At the DFT-PBEsol level, the neutral point defect Nb_Ta in Li2TaNbO6 (R3, #146) (calculated in a cell of 40 atoms) shows a mean outward displacement of first-shell atoms from the defect site of -0.002 Å and a max. displacement of host atoms of 0.028 Å. At the DFT-PBEsol level, a 2D sheet of Mo4SeS3Te4 (remark: doubtful) shows a VBM depth below vacuum of 5.82 eV. According to DFT-PBE, Sn substituting for In (next to 3 As and 1 Sb) in CuPt-ordered In2AsSb (R3m) (1 in 14) (remark: doubtful: it includes the strain energy of another functional's geometry) has an energy of substitution of 0.67 eV. According to PW91, the (0001) surface of 4H-Ag (P63/mmc) (7.0 Å film) (remark: doubtful) has a DOS near E_F (about ±0.2 eV) of 0.301 states/eV per atom. At the PBE0@PBE level, a (0001)-oriented surface of SnO2 (P3_121, #152) (10.4 Å slab) shows a theoretical VBM–CBM gap of 4.07 eV. Measurements on bulk SnO2 (rutile, P42/mnm) find a band gap of 3.59 eV. At the PET-OMat-S+D3(BJ) (machine-learned potential) level, Bi3SbS4Br4 (Pm, #6) shows a Voigt–Reuss–Hill shear modulus of 11.87 GPa, a Young's modulus (Voigt–Reuss–Hill average) of 30.58 GPa, a highest Γ-point phonon frequency of the simulation cell of 311.3 cm-1, a ΔH_mix relative to SbSBr (Pnma) and BiSBr (Pnma) of 0.64 meV atom⁻¹ and a Poisson's ratio (Voigt–Reuss–Hill average) of 0.288. At the BLYP level, a (11-20)-oriented surface of Ti2PtNiGe2 (R3m, #160) (4.1 Å slab) (remark: doubtful: it includes the strain energy of another functional's geometry) shows a γ_surf of 1.47 J/m^2. At the rev-vdW-DF2 level, a 2D sheet of FeC2N2Te2 (C2/m, #12) (1 ML) shows a mean nearest-neighbour distance of 1.529 Å, an out-of-plane distance between the outermost atoms of 3.235 Å, a lattice parameter a of 3.814 Å and a cell parameter along the b axis of 10.94 Å. According to DFT-PBE, the point defect Pd_Cu in Cu2InAlO4 (C2/m, #12) (doped with 12.5% palladium) has a lattice parameter a of 11.75 Å, a cell parameter along the b axis of 3.091 Å, a cell parameter along the c axis of 5.481 Å, a ⟨d_NN⟩ (dopant site, 2-fold coordination) of 2.028 Å and a ΔV/V (per-atom volumes) of 0.539 %. At the PBE+D3 level, the neutral point defect Li_i in ordered Sn0.5Si0.5O2 (Cmmm, #65) (calculated in a cell of 24 atoms) shows a theoretical width of the largest electronic gap close to E_F of 2.063 eV and a theoretical HOMO-LUMO gap of 0.000 eV. According to LDA (VWN), a (110)-oriented surface of CdIn (P4/nmm, #129) (8.9 Å slab) (remark: doubtful: it includes the strain energy of another functional's geometry) has a γ_surf of 0.64 J/m^2. At the LDA (VWN) level, YInSc3N5 (Cm, #8) (remark: doubtful: it includes the strain energy of another functional's geometry) shows a ΔH_mix relative to Y2Sc3N5 (C2/m) and In2Sc3N5 (C2/m) of -3.278 meV atom⁻¹. At the WC level, a (111)-oriented surface of fcc Ni (10.0 Å slab) (remark: doubtful: it includes the strain energy of another functional's geometry) shows a γ_surf of 2.29 J/m^2. As measured, Ni (Fm-3m) has a mean surface energy of 2.28 J/m². According to PET-OMat-S (machine-learned potential), a (110)-oriented surface of MoRu (Pm-3m, #221) (13.2 Å slab) (remark: doubtful: the cells may differ in a second way, such as a distortion that only some of them made, so their differences needn't come from the stated change) has a γ_surf of 1.16 J/m^2. At the PBE+D3(BJ) level, a 2D sheet of TaNbS2Se2 (C2/m, #12) (2-layer slab) shows a DOS near E_F (about ±0.2 eV) of 0.518 states/eV per atom. According to LDA (VWN), LiBiBr4 (C2/m, #12) has a theoretical VBM–CBM gap of 2.26 eV. At the DFT-PBE level, a (100)-oriented surface of MoPt (Pmma, #51) (4.5 Å slab) shows a mean nearest-neighbour distance of 2.619 Å, a separation of the film's two opposite outermost atomic planes of 2.347 Å and a closest atom–atom distance of 2.575 Å. According to AM05, L10 PdPt (P4/mmm, #123) (remark: doubtful) has a DOS near E_F (about ±0.4 eV) of 1.576 states/eV per atom. At the DFT (LDA) level, Cs2Ga2Br3Cl3 (Fmm2, #42) (remark: doubtful: it includes the strain energy of another functional's geometry) shows an enthalpy of formation of -1.68 eV per atom. At the PBE+D4 level, a (110) film of GaP (about 10 Å thick, with Sb for the outermost P) (remark: doubtful) shows a DOS near E_F (about ±0.2 eV) of 0.055 states/eV per atom. At the vdW-DF2 level, the neutral point defect K_i in KCu4S3 (P4/mmm, #123) (calculated in a cell of 32 atoms) (remark: doubtful) shows a DOS near E_F (about ±0.4 eV) of 0.334 states/eV per atom. At the rSCAN level, ScGaGeSiO7 (P1, #1) shows a hole effective mass (harmonic mean over directions) of 2.976 m_e. At the HSE06@PBE level, a sheet of skippenite (Bi2Se2Te) (R-3m) (1 layer) shows a theoretical direct gap E_g,dir of 1.835 eV. When bulk Bi2Se2Te (alloy, R-3m) is measured, the band gap is 0.25 eV (ARPES at 10-80 K). According to LDA+SOC, a sheet of GeSb2Se2Te2 (R3m) (1 layer) (remark: doubtful) has a VBM depth below vacuum of 4.78 eV. At the DFT-PBE level, the neutral point defect V_Ti in Ti2CN (R-3m, #166) (28-atom cell, μ_i = μ_i(pure element)) shows an E_form of 5.63 eV. According to revPBE, a (110)-oriented surface of CsCl-type LiPd (Pm-3m, #221) (8.3 Å slab) has a work function φ of 3.80 eV. At the DFT-PBEsol level, a (111)-oriented surface of fcc Au (21.2 Å slab) shows a work function φ of 5.30 eV. When the (111) surface of Au (Fm-3m) is measured, the work function is 5.3 eV (single crystal, (111) face). According to DFT-PBEsol, HfTi2Nb3C3N3 (Cm, #8) has an enthalpy of formation of -1.23 eV per atom. At the DFT-PBEsol level, Mo substituting for Re in hcp Re (P63/mmc) (1 in 36) shows a lattice parameter a of 2.749 Å, a cell parameter along the c axis of 4.457 Å, a ⟨d_NN⟩ (dopant site, 12-fold coordination) of 2.758 Å and a ΔV/V (per-atom volumes) of 0.188 %. At the DFT-PBEsol level, the point defect Pt_Ir in LiIr (P-6m2, #187) (on 1 of 18 sublattice sites) shows an energy of substitution of -0.67 eV. According to DFT (LDA), ordered Zr0.5Ti0.5Cl4 (P2, #3) has a highest Γ-point phonon frequency of the simulation cell of 460.5 cm-1 and a ΔH_mix relative to TiCl4 (P2/c) and ZrCl4 (P2/c) of 1.401 meV atom⁻¹. According to PET-OMat-S (machine-learned potential), a (010)-oriented surface of Hf2TiMoC4 (C2/m, #12) (7.9 Å slab) has a γ_surf of 2.95 J/m^2.